DFT results

crystal & space group & case & functional & cell volume per atom [A^3/atom] & experimental value \\
\hline
cubic InNb$_3$ & Pm$\bar{3}$n, No. 223 & - & PBEsol & 18.1 & volume = 18.64 Å³/atom (diffraction) \\
trigonal MoAlN$_2$ & P3m1, No. 156 & - & SevenNet-l3i5 (machine-learned potential) & 11.5 & - \\
hexagonal LuAuSn & P6$_3$mc, No. 186 & - & LDA & 21.4 & LuAuSn (F-43m): volume = 23.58 Å³/atom (diffraction) \\
monoclinic PdNiGeSi & Pm, No. 6 & - & PBEsol & 13.8 & - \\
orthorhombic Fe$_2$Co$_2$PdPtNi$_2$ & Pmmm, No. 47 & periodic 1/1 multilayer & PET-OMat-S (machine-learned potential) & 12.3 & - \\
hexagonal ordered CsCaBr$_{1.5}$Cl$_{1.5}$ & P$\bar{6}$m2, No. 187 & periodic 1/1 multilayer & PBE & 37.8 & - \\
hexagonal SrTl$_2$ & P6$_3$/mmc, No. 194 & - & PBEsol & 30.5 & volume = 30.53 Å³/atom (diffraction) \\
orthorhombic In$_3$PAsSb & Imm2, No. 44 & - & r2SCAN & 29.6 & - \\
monoclinic ordered Mg$_{0.25}$Cd$_{0.25}$Hg$_{0.5}$Te & Pm, No. 6 & periodic 1/1 multilayer & SevenNet-0+D3(BJ) (machine-learned potential) & 34.6 & - \\
tetragonal TiTaRu$_2$ & P4/mmm, No. 123 & - & PBE & 15.3 & - \\
trigonal ordered Y$_2$Al$_{0.5}$Ga$_{0.5}$N$_3$ & P$\bar{3}$m1, No. 164 & periodic 1/1 multilayer & PBE & 12.9 & - \\
trigonal CoNiPtCu$_3$ & P3m1, No. 156 & periodic 2/2 multilayer & EAM (force field) & 12.0 & - \\